We ran MACE-MPA-0+D3(BJ) (machine-learned potential) on InSiTe$_{3}$ (P$\bar{3}$1m) (-2.4% uniaxial strain along [1-100]) and found that its volume is 30 Å³/atom. We ran DFT-HSE06 on Sr$_{2}$HfSe$_{4}$ (I4/mmm) and found that its volume is 29 Å³/atom. When MgPbSeS (P1) is calculated with rMS-RPBEl, the volume is 28 Å³/atom. We ran HSE06+D3(BJ) on ZrSn$_{2}$S$_{2}$Se$_{4}$ (C2/m) (at 0.5 GPa) and found that its volume is 23 Å³/atom. When Ir$_{4}$Ga$_{3}$Ge (P4/mmm) is calculated with PET-OMat-S (machine-learned potential), the volume is 14 Å³/atom. When TiCoPdGa (I$\bar{4}$m2) (at 4 GPa) is calculated with DFT-HSE06, the volume is 13 Å³/atom. When ordered Sn$_{0.6}$Ge$_{0.4}$ (Imm2) (at 2 GPa) is calculated with r2SCAN+SOC, the volume is 29 Å³/atom. When wolframite-type ScTaO$_{4}$ (P2/c) is calculated with PET-OMat-S (machine-learned potential), the volume is 12 Å³/atom. We ran vdW-DF-cx on TaSi$_{4}$C$_{5}$ (P3m1) and found that its volume is 11 Å³/atom. We ran rMS-RPBEl on Sr$_{2}$Ca$_{2}$Pb$_{2}$P$_{2}$BiSb (Cm) and found that its volume is 34 Å³/atom. We ran optPBE-vdW on Sr$_{3}$Ga$_{2}$O$_{6}$ (I4/mmm) and found that its volume is 14 Å³/atom. We ran DFT-PBEsol on monoclinic AgCNS (at 16 GPa) and found that its volume is 13 Å³/atom. Experiment gives AgCNS (C2/c) at ambient pressure a volume of 18.00 Å³/atom (293 K, diffraction). We ran DFT-HSE06 on Mg$_{2}$ZnO$_{3}$ (P4$_{2}$/mmc) and found that its volume is 15 Å³/atom. When CdHg$_{3}$Se$_{3}$Te (R3m) is calculated with vdW-DF3-opt1, the volume is 31 Å³/atom. When Y$_{10}$CuAu (I4/mmm) is calculated with PET-OMat-S (machine-learned potential), the volume is 29 Å³/atom. When ordered CdS$_{0.75}$Te$_{0.25}$ (Cm) (-1.5% uniaxial strain along [100]) is calculated with PET-OMAD-S (machine-learned potential), the volume is 27 Å³/atom. When Pt5AlGe (P4/mmm) is calculated with PET-OMat-S (machine-learned potential), the volume is 16 Å³/atom. When Zr$_{3}$CN$_{2}$ (P$\bar{3}$m1) is calculated with PET-OMAD-S (machine-learned potential), the volume is 12 Å³/atom. When cubic Cs$_{2}$NaAlF$_{6}$ (Fm$\bar{3}$m) (+2% biaxial strain in the (001) plane) is calculated with DFT-r2SCAN, the volume is 16 Å³/atom. Experiment gives unstrained Cs2NaAlF6 (R-3m) a volume of 16.46 Å³/atom (diffraction). We ran PET-OMAD-S+D3(BJ) (machine-learned potential) on ZnCN2 (I-42d) (-0.5% uniaxial strain along [110]) and found that its volume is 13 Å³/atom. As measured, unstrained ZnCN2 (I-42d) has a volume of 13.16 Å³/atom (293 K, diffraction). We ran DFT-PBEsol on zinc-blende CdTe (+1% uniaxial strain along [001]) and found that its volume is 34 Å³/atom. In experiments on unstrained CdTe (F-43m), the volume is 34.01 Å³/atom (diffraction). We ran r2SCAN+rVV10 on Ti$_{3}$S$_{2}$Te$_{4}$ (P3m1) (at 2 GPa) and found that its volume is 23 Å³/atom. We ran DFT-r2SCAN on Rb2NaAgTiTe4 (C222) and found that its volume is 38 Å³/atom. We ran Stillinger-Weber (force field) on Zn$_{5}$S$_{3}$TeSe (P1) and found that its volume is 22 Å³/atom.